Computed values

optB88-vdW gives TiCo4Ag3 [I4/mmm] a DOS within ~0.2 eV of E_F of 1.145 states/eV per atom, a spin polarisation of the electronic states near the Fermi level of -63.87 % and a maximum site-projected spin moment of 1.296 μB. As measured, Fe2B (tetragonal CuAl2-type, I4/mcm) at ambient pressure has an ordered moment of 1.9 μB (for Fe). r2SCAN+SOC predicts that tetragonal Fe2B (8 GPa) has a DOS within ~0.2 eV of E_F of 0.478 states/eV per atom, a maximum site-projected spin moment of 2.389 μB and a magnitude of the largest atomic orbital magnetic moment of 0.053 μB.